Calculated properties

Task: estimate the rev-vdW-DF2 result for C1 Nb1 W1 (P3m1, no. 156).
Answer: average DOS within approximately ±0.2 eV of the Fermi level 0.358 states/eV per atom and Fermi-surface average of vF 6.343 10⁵ m/s

Q: What does DFT-PBE give for Co2 Ni1 Pt1 Si4 (Pm, no. 6)?
A: The average DOS within approximately ±0.2 eV of the Fermi level is 0.289 states/eV per atom.

Task: estimate the DFT-PBEsol result for Ag2 Au1 Bi2 (Cmce, no. 64) ((100) plane strained biaxially by +2.4%) (remark: doubtful).
Answer: average DOS within approximately ±0.2 eV of the Fermi level 0.404 states/eV per atom

Q: What does DFT (LDA) give for Fe7 Ru1 (P-6m2, no. 187) (P = 4 GPa)?
A: The average DOS within approximately ±0.2 eV of the Fermi level is 1.096 states/eV per atom.

Task: estimate the PW91 result for Co2 K1 Se2 (I4/mmm, no. 139).
Answer: average DOS within approximately ±0.2 eV of the Fermi level 0.754 states/eV per atom, spin polarization P close to the Fermi level 35.17 % and highest spin moment of any atom 0.898 μ_B
Experimentally, it has an ordered moment of 0.6 μB (for Co, powder neutron diffraction).

Task: estimate the SCAN result for B1 scandium monosulphide ((001) plane strained biaxially by +2%).
Answer: average DOS within approximately ±0.2 eV of the Fermi level 0.538 states/eV per atom, Fermi-surface average of vF 7.146 10⁵ m/s, total energy per atom referenced to zero strain 7.886 meV per atom and mean in-plane normal stress in the tension-positive convention 4.848 GPa

Task: estimate the RPBE result for B2 HfRu (Pm-3m, no. 221).
Answer: average DOS within approximately ±0.2 eV of the Fermi level 0.235 states/eV per atom and Fermi-surface average of vF 6.592 10⁵ m/s

Q: What does DFT-PBEsol give for antiperovskite Sc3SnC (using the Sc3AlC cell parameters)?
A: The average DOS within approximately ±0.2 eV of the Fermi level is 0.482 states/eV per atom, the Voigt–Reuss–Hill shear modulus is 89.51 GPa, the Young's modulus (Voigt–Reuss–Hill average) is 212.5 GPa, the C11 is 249.9 GPa, the C12 is 44.78 GPa and the C44 is 81.74 GPa.

Q: What does DFT-r2SCAN give for disodium disulfide (Pm-3m, no. 221)?
A: The average DOS within approximately ±0.2 eV of the Fermi level is 0.869 states/eV per atom, the Fermi-surface average of vF is 5.163 10⁵ m/s and the structural energy difference relative to the P63/mmc form is 427.5 meV per atom.

Task: estimate the DFT-PBEsol result for Si6 Ta2 Ti1 (C222, no. 21).
Answer: average DOS within approximately ±0.2 eV of the Fermi level 0.243 states/eV per atom

Task: estimate the DFT-PBEsol result for elemental antimony (Pm-3m, no. 221) (P = 1.5 GPa).
Answer: average DOS within approximately ±0.2 eV of the Fermi level 0.456 states/eV per atom and Fermi-surface average of vF 16.43 10⁵ m/s

Q: What does DFT-PBE give for Mn1 N1 V1 (I4_1md, no. 109) (uniaxial [100] strain of +4.5%) (remark: doubtful)?
A: The average DOS within approximately ±0.2 eV of the Fermi level is 0.567 states/eV per atom, the spin polarization P close to the Fermi level is -22.18 %, the highest spin moment of any atom is 1.838 μ_B, the total energy per atom referenced to zero strain is 17.05 meV per atom and the uniaxial stress σ (positive in tension) is 11.57 GPa.

Q: What does DFT-PBEsol give for Co4 Ti1 W1 (F-43m, no. 216)?
A: The average DOS within approximately ±0.2 eV of the Fermi level is 1.587 states/eV per atom, the spin polarization P close to the Fermi level is -16.60 % and the highest spin moment of any atom is 0.424 μ_B.

Task: estimate the DFT-PBE result for K1 Mn1 O2 (I-4, no. 82) (using the KCoO2 cell parameters) (remark: doubtful).
Answer: average DOS within approximately ±0.2 eV of the Fermi level 0.436 states/eV per atom

Task: estimate the DFT-PBE result for Co1 Cu1 Y1 (Imma, no. 74).
Answer: average DOS within approximately ±0.2 eV of the Fermi level 0.882 states/eV per atom, spin polarization P close to the Fermi level -24.15 % and highest spin moment of any atom 0.845 μ_B

Q: What does DFT-PBEsol give for Ge1 Mo1 Pd1 (P4/nmm, no. 129)?
A: The average DOS within approximately ±0.2 eV of the Fermi level is 0.605 states/eV per atom.

Q: What does DFT-PBEsol give for Ge1 Ni2 Si3 Ti2 (Pm, no. 6) ((001) plane strained biaxially by +2%)?
A: The average DOS within approximately ±0.2 eV of the Fermi level is 0.650 states/eV per atom.

Q: What does DFT-PBE give for Ga3 V1 (Pm-3n, no. 223) (remark: not the ground state)?
A: The average DOS within approximately ±0.2 eV of the Fermi level is 1.268 states/eV per atom, the spin polarization P close to the Fermi level is 34.08 % and the highest spin moment of any atom is 1.256 μ_B.

Task: estimate the DFT-r2SCAN result for Zr3O (P6322) (remark: doubtful: the average over energy may be far from the value at the Fermi level itself, and can even change the other way).
Answer: average DOS within approximately ±0.2 eV of the Fermi level 0.615 states/eV per atom

Q: What does DFT-PBE give for Al1 As2 B1 (C2/m, no. 12)?
A: The average DOS within approximately ±0.2 eV of the Fermi level is 0.097 states/eV per atom.

Q: What does DFT-PBE give for Ba1 Ca1 O6 Ta2 (I-42m, no. 121)?
A: The average DOS within approximately ±0.2 eV of the Fermi level is 0.251 states/eV per atom.

Task: estimate the DFT-PBEsol result for AlIn3Sb2Bi2 (Fmm2) (-1% uniaxial strain along [010]).
Answer: average DOS within approximately ±0.2 eV of the Fermi level 0.294 states/eV per atom

Q: What does PW91 give for C1 Si7 (P-43m, no. 215) ((111) plane strained biaxially by -1.6%)?
A: The average DOS within approximately ±0.2 eV of the Fermi level is 0.056 states/eV per atom.

Task: estimate the DFT-PBEsol result for Cu7 In3 (C2, no. 5) (uniaxial [010] strain of +1%).
Answer: average DOS within approximately ±0.2 eV of the Fermi level 0.260 states/eV per atom

Task: estimate the PBE+D3(BJ) result for Co1 H3 Sn1 (Cmcm, no. 63) (uniaxial [001] strain of -1.5%).
Answer: average DOS within approximately ±0.2 eV of the Fermi level 0.389 states/eV per atom, total energy per atom referenced to zero strain 0.718 meV per atom and uniaxial stress σ (positive in tension) -1.377 GPa

Q: What does DFT-PBEsol give for Ge1 Hf1 Si1 V1 (Pmm2, no. 25) (+3.6% (001) biaxial strain, out-of-plane dimension fixed)?
A: The average DOS within approximately ±0.2 eV of the Fermi level is 0.600 states/eV per atom, the total energy per atom referenced to zero strain is 39.84 meV per atom and the mean in-plane normal stress in the tension-positive convention is 10.58 GPa.

Task: estimate the DFT-PBEsol result for In1 Li2 Pb1 (Fm-3m, no. 225) (remark: doubtful).
Answer: average DOS within approximately ±0.2 eV of the Fermi level 0.369 states/eV per atom and Fermi-surface average of vF 10.88 10⁵ m/s

Task: estimate the DFT (LDA) result for Heusler Co2FeGa.
Answer: average DOS within approximately ±0.2 eV of the Fermi level 0.380 states/eV per atom, Fermi-surface average of vF 4.732 10⁵ m/s, spin polarization P close to the Fermi level 19.55 % and highest spin moment of any atom 2.724 μ_B

Task: estimate the SCAN result for Ge1 Hf1 Rh1 (P-62m, no. 189) (-3% (0001) biaxial strain, out-of-plane dimension fixed).
Answer: average DOS within approximately ±0.2 eV of the Fermi level 0.500 states/eV per atom

Task: estimate the optB86b-vdW result for Y2MnCoO6 (P-6m2) (remark: not the ground state).
Answer: average DOS within approximately ±0.2 eV of the Fermi level 0.433 states/eV per atom, spin polarization P close to the Fermi level -71.56 % and highest spin moment of any atom 3.479 μ_B

Q: What does DFT-PBEsol give for rock salt cadmium(II) telluride?
A: The average DOS within approximately ±0.2 eV of the Fermi level is 0.438 states/eV per atom, the Fermi-surface average of vF is 5.802 10⁵ m/s, the Voigt–Reuss–Hill shear modulus is 26.16 GPa, the Young's modulus (Voigt–Reuss–Hill average) is 69.23 GPa, the νH is 0.323 and the polycrystalline P-wave velocity is 3.656 km/s.
In experiments on CdTe (F-43m), the shear modulus is 14.2 GPa, the Young's modulus is 36.5 GPa, the Poisson's ratio is 0.4 and the longitudinal speed of sound is 3.08 km/s.

Task: estimate the DFT-PBEsol result for Ge1 Pd1 Pt1 Si1 (Pmc2_1, no. 26) (uniaxial [001] strain of +1.6%).
Answer: average DOS within approximately ±0.2 eV of the Fermi level 0.244 states/eV per atom, total energy per atom referenced to zero strain 1.980 meV per atom and uniaxial stress σ (positive in tension) 2.589 GPa